Young's modulus, by material and method

### Sm2O3 (Ia-3)
| source | value | notes |
|---|---|---|
| experiment | 183 GPa | cubic |
| DFT-PBEsol | 149 GPa | calculated |
| DFT-r2SCAN | 152 GPa | calculated |

### fcc Ca
| source | value | notes |
|---|---|---|
| experiment | 19.6 GPa | α (fcc) |
| PBE0 | 28.1 GPa | calculated |
| DFT-r2SCAN | 23.1 GPa | calculated |
| DFT-PBE | 21.39 GPa | calculated |

### Ta2AlC (P63/mmc)
| source | value | notes |
|---|---|---|
| experiment | 292 GPa | 211 MAX phase |
| DFT (LDA) | 334 GPa | calculated |

### orthorhombic SrHfO3 (Pnma)
| source | value | notes |
|---|---|---|
| experiment | 194 GPa | perovskite |
| experiment | 219.8 GPa | polycrystal |
| r²SCAN+rVV10 | 245 GPa | calculated |
| DFT-r2SCAN | 243 GPa | calculated |
| DFT-HSE06 | 245 GPa | calculated |

### C15 NbCr2
| source | value | notes |
|---|---|---|
| experiment | 220 GPa | Laves, 298 K, approximate value |
| DFT (LDA) | 165 GPa | calculated |
| DFT-r2SCAN | 175 GPa | calculated |
| revTPSS | 185 GPa | calculated |

### MoB (I41/amd)
| source | value | notes |
|---|---|---|
| experiment | 345 GPa | α, 298 K |
| DFT-r2SCAN | 533 GPa | calculated |
| DFT-PBEsol | 534.9 GPa | calculated |
| DFT-PBE | 501 GPa | calculated |

### niter (KNO3)
| source | value | notes |
|---|---|---|
| experiment | 18.9 GPa | - |
| DFT-r2SCAN | 23.7 GPa | calculated |
| r²SCAN+rVV10 | 27 GPa | calculated |

### LuAG (Lu3Al5O12)
| source | value | notes |
|---|---|---|
| experiment | 300 GPa | ceramic |
| DFT-r2SCAN | 291 GPa | calculated |